DFT results

Task: estimate the DFT (PBEsol) result for the (11-20) surface plane of rhombohedral SnPbSSe (R3m, no. 160) (4.3 Å film).
Answer: electron affinity 3.33 eV

Task: estimate the optB88-vdW result for the (001) surface plane of tetragonal MoW₂ (I4/mmm, no. 139) (18.9 Å film).
Answer: computed energy gap 0.00 eV

Q: What does DFT (PBE) give for a Zn substitutional on Al (Zn_Al) (site 2 of 4) in kyanite (Al₂SiO₅) (1 in 8)?
A: The total spin moment m_s of the cell is 0.998 μ_B and the highest spin magnetic moment among all atomic sites is 0.248 μ_B.

Task: estimate the revPBE+D3(BJ) result for the (100) surface plane of orthorhombic ordered Ga₀.₅Al₀.₅N (Pmn2₁, no. 31) (4.8 Å film).
Answer: valence band maximum below the vacuum level 5.33 eV

Task: estimate the DFT (LDA) result for the (11-20) surface plane of rhombohedral In₄NAs₃ (R3m, no. 160) (4.1 Å film).
Answer: electron affinity 4.00 eV

Q: What does PET-OMat-S (machine-learned potential) give for Ga substituting for Si (site 1 of 2) in HfSiC2 (P3m1) (1 in 18)?
A: The substitution energy is 1.31 eV.

Q: What does WC give for a (110)-cut slab of BP (about 10 Å thick)?
A: The computed energy gap is 0.43 eV.

Q: What does DFT (r2SCAN) give for a Sr substitutional on Ba (Sr_Ba) in hexagonal BiAgBa (P6₃/mmc, no. 194) (1 in 8)?
A: The substitution energy is 0.28 eV.

Q: What does vdW-DF-cx give for the (10-10) surface plane of wurtzite ZnO (P6₃mc, no. 186) (11.4 Å film)?
A: The electron affinity is 5.06 eV.
When it is measured, the electron affinity is 4.6 eV ((10-10) face).

Q: What does rev-vdW-DF2 give for a two-dimensional crystal of monoclinic SnGeSb₄Te₈ (C2/m, no. 12) (1 layer)?
A: The electron affinity is 4.38 eV.

Q: What does DFT (PBEsol) give for Si3Ge5 (Cm)?
A: The ΔE_mix vs. C2/m Si and C2/m Ge is 12.51 meV/atom.

Task: estimate the DFT (r2SCAN) result for the (100) surface of NbNi3 (Pmmn) (4.2 Å film).
Answer: surface energy σ 2.36 J/m^2

Q: What does rev-vdW-DF2 give for orthorhombic CrVO₂Cl₂ (Pmm2, no. 25)?
A: The average volume per atom is 16.0 Å3/atom.

Task: estimate the DFT (PBE) result for tetragonal TiZr₂HfO₈ (I-42m, no. 121).
Answer: computed energy gap 3.41 eV

Task: estimate the DFT (PBEsol) result for the (001) surface plane of rutile SnO₂ (P4₂/mnm, no. 136) (4.8 Å film).
Answer: surface energy σ 2.15 J/m^2

Task: estimate the DFT (PBEsol) result for Y substituting for La in LaAu (Cmcm) (under -0.5% of biaxial strain in the (001) plane, 12.5% Y).
Answer: density of states within about 0.4 eV of the Fermi energy 0.827 states/eV per atom

Q: What does DFT (PBEsol) give for the neutral Al vacancy (V_Al) in cubic ordered Ga₀.₇₅Al₀.₂₅N (P-43m, no. 215) (32-atom cell)?
A: The total spin moment m_s of the cell is 3 μ_B and the highest spin magnetic moment among all atomic sites is 0.452 μ_B.

Task: estimate the PBE+rVV10L result for triclinic NbTaO₅ (P1, no. 1) (remark: doubtful: it includes the strain energy of another functional's geometry).
Answer: Ta₂O₅–Nb₂O₅ mixing energy (Cm endmembers as reference) 4.673 meV/atom

Q: What does DFT (r2SCAN) give for 2H-Si₀.₅Ge₀.₅?
A: The cell parameter a is 3.902 Å and the unit cell dimension c is 6.453 Å.

Q: What does DFT (PBEsol) give for the (100) surface plane of orthorhombic NiZrGe₂ (Pmn2₁, no. 31) (3.9 Å film)?
A: The surface energy σ is 1.41 J/m^2.

Task: estimate the PET-OMat-S (machine-learned potential) result for CaAl2PbSi (P3m1).
Answer: incompressibility 46 GPa

Q: What does HSE06@PBE give for a two-dimensional crystal of rhombohedral HgPbTe₂ (R3m, no. 160) (2 layers) (remark: doubtful)?
A: The valence band maximum below the vacuum level is 5.42 eV.

Q: What does DFT (PBEsol) give for monoclinic TiTa₂C₃ (C2/m, no. 12)?
A: The average volume per atom is 10.6 Å3/atom.

Q: What does RPBE give for tetragonal AlAg₂F₅ (P4/mmm, no. 123)?
A: The max. Γ phonon freq. (computed cell) is 597.4 cm-1.

Task: estimate the DFT (PBE) result for triclinic Ga₃AlCaO₇ (P1, no. 1).
Answer: average volume per atom 13.7 Å3/atom

Q: What does DFT (PBEsol) give for the (010) surface plane of orthorhombic GaInAl₂Te₃Se (Immm, no. 71) (5.8 Å film)?
A: The density of states within about 0.2 eV of the Fermi energy is 0.391 states/eV per atom.

Q: What does WC give for the (111) surface of CuAl3 (Pm-3m) (4.5 Å film) (remark: doubtful)?
A: The density of states within about 0.2 eV of the Fermi energy is 0.672 states/eV per atom.

Task: estimate the DFT (PBE) result for the (11-20) surface plane of trigonal GaInPSb (P3m1, no. 156) (8.5 Å film).
Answer: valence band maximum below the vacuum level 4.84 eV

Q: What does r2SCAN+D3(BJ) give for a two-dimensional crystal of monoclinic TiHfS₂Se₂ (P2/m, no. 10) (3 layers)?
A: The valence band maximum below the vacuum level is 5.87 eV.

Q: What does DFT (PBEsol) give for rhombohedral MoZr₂Hf₂C₅ (R-3m, no. 166)?
A: The density of states within about 0.4 eV of the Fermi energy is 0.245 states/eV per atom.

Task: estimate the DFT (r2SCAN) result for monoclinic Mo₂W (C2/m, no. 12).
Answer: density of states within about 0.4 eV of the Fermi energy 0.524 states/eV per atom

Q: What does RPBE give for the (110) surface plane of sinoite (Si₂N₂O) (18.9 Å film) (remark: doubtful: it includes the strain energy of another functional's geometry)?
A: The surface energy σ is 1.77 J/m^2.